Calculated properties

| Crystal | Symmetry | Case | experiment | Functional | Remark | Result |
|---|---|---|---|---|---|---|
| ordered Mg₀.₅Cd₀.₂₅Zn₀.₂₅O | P4/mmm, #123 | uniaxial strain ∥ [110]: -1% | - | DFT (PBE) | - | a 4.436 Å; length of lattice vector c 4.473 Å; density 5.478 g/cm³; mean nearest-neighbour distance 2.218 Å; distance from zinc to the closest atom in its first coordination shell 2.218 Å; distance from Zn to its farthest first-shell neighbor 2.237 Å |
| ordered BaZr₀.₅Ti₀.₅O₃ | P4/mmm, #123 | - | - | PW91 | doubtful | electron effective mass 0.71 mₑ |
| ordered Ba₀.₅Sr₀.₅TiO₃ | Pm, #6 | uniaxial strain ∥ [010]: +0.75% | - | DFT (PBEsol) | - | length of lattice vector b 7.922 Å; density 5.615 g/cm³ |
| Zr₃CN₂ | C2/m, #12 | ordered C2/m structure with 44% unlike-atom pairs | - | WC | - | calculated band-gap energy 0.00 eV |
| ThCr2Si2-type Ni₂BaAs₂ | - | +0.75% (001) biaxial strain | unstrained Ni2BaAs2 (I4/mmm): a = 4.141, c = 11.642 Å (single crystal, 295 K, single-crystal X-ray diffraction) | DFT (PBEsol) | - | a 4.117 Å; length of lattice vector c 11.52 Å; density 6.882 g/cm³; mean nearest-neighbour distance 2.552 Å; distance from barium to the closest atom in its first coordination shell 3.407 Å; distance from Ba to its farthest first-shell neighbor 3.540 Å |
| InS | - | 2D sheet | - | DFT (PBE) | doubtful | mh* (harmonic average over directions) 3.917 mₑ |
| PdIn2 | Immm | - | - | DFT (PBEsol) | - | density of states N(E) averaged over approximately EF ± 0.2 eV 0.231 states/eV per atom; Fermi velocity averaged over the Fermi surface 11.32 10⁵ m/s |
| Co₃GeSi₂ | Cmmm, #65 | (010) in-plane biaxial strain of +2%, no out-of-plane cell relaxation | - | vdW-DF | - | calculated band-gap energy 0.00 eV |
| NiMnZnO₄ | Imma, #74 | - | - | DFT (PBE) | - | formation energy per atom -1.37 eV per atom |
| NaNbSe2 | P63/mmc | +2.4% biaxial strain in the (0001) plane, other dimensions held | - | DFT-LDA | - | electron effective mass 0.55 mₑ |
| ordered CuCl₀.₂₅I₀.₇₅ | Cm, #8 | - | - | GFN1-xTB (tight binding) | - | mean atomic volume 27.5 A^3/atom |
| CoGeO3 | C2/c | no spin | - | DFT (PBEsol) | doubtful: two programs disagree under PBEsol | relative energy (reference: run with ferromagnetic initial moments) 324.3 meV per Co atom |
| NbAlO₄ | P-4m2, #115 | at a pressure of 12 GPa | - | DFT (PBEsol) | doubtful | electron effective mass 0.71 mₑ |
| AlMn₂B₂ MAB phase | - | - | ordered moment 0.71 μB (for Mn, 1.6 K, neutron powder diffraction) | r2SCAN meta-GGA | - | density of states N(E) averaged over approximately EF ± 0.2 eV 0.778 states/eV per atom; spin polarization near the Fermi level -27.72 %; maximum atom-resolved spin moment 2.138 μ_B |
| HfSnO₄ | Pnc2, #30 | - | - | SevenNet-0 (machine-learned potential) | - | formation energy per atom -2.62 eV per atom |
| WRuCN | P-6m2, #187 | at a pressure of 6 GPa | - | r2SCAN meta-GGA | - | density of states N(E) averaged over approximately EF ± 0.2 eV 0.626 states/eV per atom |